According to revTPSS, Ru2CO (R3m) has an enthalpy of formation of 0.18 eV atom⁻¹. According to rVV10, Ga5AlN2Sb4 (P3m1) has a near-Fermi-level density of states (DOS, window half-width ≈ 0.4 eV) of 0.161 states/eV per atom. At the DFT-PBEsol level, GaNi6Ta (P-6m2) shows an elastic constant C33 of 399.1 GPa, an elastic constant C44 of 62.99 GPa, an isotropic Poisson ratio (VRH) of 0.331, a vL (polycrystal) of 5.590 km/s, a vt (polycrystal) of 2.811 km/s and a Debye temperature ΘD from the average sound velocity of 416.4 K. According to r²SCAN+rVV10, WO2F2 (Cmcm) (remark: doubtful) has a mean distance to the closest neighbouring atom of 1.794 Å. According to DFT-r2SCAN, WVP2 (P-3m1) has a mean atomic volume of 13.8 Å3/atom. At the B1WC level, VRhSn (F-43m) shows a theoretical band gap of 1.30 eV. At the DFT-PBEsol level, Ti3MoIn2 (P4/mmm) shows an electrical resistivity at 300 K of 74.2 μΩ-cm. At the MACE-MPA-0 (machine-learned potential) level, Y3SbSe2 (Immm) shows a Voigt–Reuss–Hill shear modulus of 35.07 GPa, a Hill-averaged Young's modulus of 89.29 GPa, an isotropic Poisson ratio (VRH) of 0.273, a vL (polycrystal) of 4.391 km/s, a vt (polycrystal) of 2.454 km/s and a Debye temperature ΘD from the average sound velocity of 274.6 K. According to DFT-r2SCAN, SnHgAg2S3Se (Cm) (remark: without LO-TO splitting) has a highest Γ-point phonon frequency of 330 cm-1. According to SCAN, GaB2AlN3As (Pm) (remark: doubtful: it includes the strain energy of another functional's geometry) has an enthalpy of formation of -0.49 eV atom⁻¹. According to DFT-r2SCAN, MgCaSrTeO6 (Cm) has a static εr of 21.8. At the DFT-HSE06 level, HfScN (P3m1) shows a mean atomic volume of 15.8 Å3/atom. According to DFT-PBEsol, YZrPt (P4/nmm) has a basal-plane ρλ of 12.39 10⁻¹⁶ Ω m², an out-of-plane (c-axis) ρλ product of 17.86 10⁻¹⁶ Ω m², an isotropic Poisson ratio (VRH) of 0.360, a vL (polycrystal) of 4.003 km/s, a vt (polycrystal) of 1.870 km/s and a Debye temperature ΘD from the average sound velocity of 218.6 K. According to rSCAN, Mo2Sn3Sb (Fmm2) has a theoretical band gap of 0.00 eV. At the DFT-PBEsol level, Ba4SbI2Cl3 (Cm) shows a theoretical band gap of 1.19 eV. According to DFT (LDA), LaBaH5 (C2/c) has a theoretical band gap of 1.33 eV. At the DFT-r2SCAN level, ordered AlAs0.5Sb0.5 (R3m) shows a density of 3.983 g/cm3, a mean distance to the closest neighbouring atom of 2.519 Å, a lattice parameter a of 4.192 Å, a lattice parameter c of 20.60 Å and a ⟨d⟩ from the Al site to its 4 NNs of 2.572 Å. According to DFT-r2SCAN, Gd3NiAg2 (P4/mmm) (remark: without LO-TO splitting) has a highest Γ-point phonon frequency of 127 cm-1. At the PET-OMAD-S (machine-learned potential) level, ordered Hf0.75Ti0.25Se2 (C2/m) shows a B0 of 55 GPa. According to DFT (LDA), NbWC2 (Pmm2) (with the lattice vectors of WMoC2) has a near-Fermi-level density of states (DOS, window half-width ≈ 0.2 eV) of 0.566 states/eV per atom and a Fermi velocity averaged over the Fermi surface of 4.046 10⁵ m/s. At the HISS level, Cd6S2Te3Se (P1) shows a me* of 0.13 m0. At the DFT-HSE06 level, InAl2GaPAs3 (Pm) shows a mean separation ⟨d⟩ between aluminum and its 4 closest neighbors of 2.451 Å and a mean separation ⟨d⟩ between indium and its 4 closest neighbors of 2.593 Å. At the rVV10 level, Au5IrCr2 (I4/mmm) shows a net magnetization of 0.99 μB/atom. At the DFT-r2SCAN level, Rb2Sb2STe3 (P1) shows a mean atomic volume of 41.3 Å3/atom. According to HSE03, BaPd (P63/mmc) (remark: without LO-TO splitting) has a highest Γ-point phonon frequency of 142 cm-1. At the DFT-PBEsol level, IrLa6O12 (R-3) (uniaxial strain ε = +1.6% along [0001]) shows a theoretical band gap of 0.58 eV. According to DFT-r2SCAN, Hf2N (Pnnm) has a mean atomic volume of 15.3 Å3/atom. According to r²SCAN+rVV10, Al2Zn2La (I4/mmm) has a mean atomic volume of 19.6 Å3/atom. When Al2Zn2La (I4/mmm) is measured, the volume is 20.29 Å³/atom (diffraction). At the DFT-HSE06 level, Na3AsS4 (I-43m) shows a theoretical band gap of 2.85 eV. At the HISS level, Ba2SeH2 (I4/mmm) shows a theoretical Eg^dir of 3.300 eV, a Voigt–Reuss–Hill shear modulus of 18.89 GPa, a Hill-averaged Young's modulus of 48.55 GPa, an elastic constant C11 of 83.81 GPa, an elastic constant C12 of 12.04 GPa and an elastic constant C13 of 20.53 GPa. According to SevenNet-l3i5 (machine-learned potential), Fe2LaSiP (I4mm) has a Voigt–Reuss–Hill shear modulus of 54.12 GPa, a Hill-averaged Young's modulus of 139.1 GPa, an elastic constant C11 of 251.3 GPa, an elastic constant C12 of 98.71 GPa, an elastic constant C13 of 87.38 GPa and an elastic constant C33 of 89.22 GPa. According to DFT-r2SCAN, Mn2CoZn (P4mm) (+0.75% biaxial strain in the (100) plane) has a lattice parameter c of 6.064 Å, a density of 7.175 g/cm3, a mean distance to the closest neighbouring atom of 2.532 Å, a smallest first-neighbour distance of cobalt of 2.462 Å, a maximum first-shell Co–neighbour separation r_max of 3.040 Å and an ε⊥ (normal to the (100) plane) of -0.820 %.